r2SCAN meta-GGA run on HgS2Te3Zn4 in No. 160, +0.5% biaxial strain in the (0001) plane finished: unit cell dimension a = 4.200 Å, unit-cell parameter c = 51.55 Å, ρ_calc = 5.750 g cm⁻³, nearest-neighbor distance averaged over all atoms = 2.492 Å, shortest Hg–neighbor distance in the first coordination shell = 2.762 Å, distance from mercury to the furthest atom in its first coordination sphere = 2.770 Å
HSE06 hybrid DFT run on Cd5Se7Zn2 in No. 160, +0.5% biaxial strain in the (0001) plane finished: unit cell dimension a = 4.268 Å, unit-cell parameter c = 73.05 Å, ρ_calc = 5.385 g cm⁻³, nearest-neighbor distance averaged over all atoms = 2.579 Å, shortest Se–neighbor distance in the first coordination shell = 2.463 Å, distance from selenium to the furthest atom in its first coordination sphere = 2.659 Å
r2SCAN meta-GGA run on Mg2SnY3 in No. 164 finished: unit cell dimension a = 5.320 Å, unit-cell parameter c = 6.540 Å, ρ_calc = 4.496 g cm⁻³, nearest-neighbor distance averaged over all atoms = 3.186 Å, shortest Y–neighbor distance in the first coordination shell = 3.165 Å, distance from yttrium to the furthest atom in its first coordination sphere = 3.796 Å
r²SCAN+D3(BJ) run on C2H10N2O5 in P21212 finished: unit cell dimension a = 7.962 Å, b lattice parameter = 10.29 Å, unit-cell parameter c = 3.646 Å, ρ_calc = 1.580 g cm⁻³, nearest-neighbor distance averaged over all atoms = 1.097 Å; vs measured: a = 8.027, b = 10.298, c = 3.816 Å (diffraction, on the paper's own axes)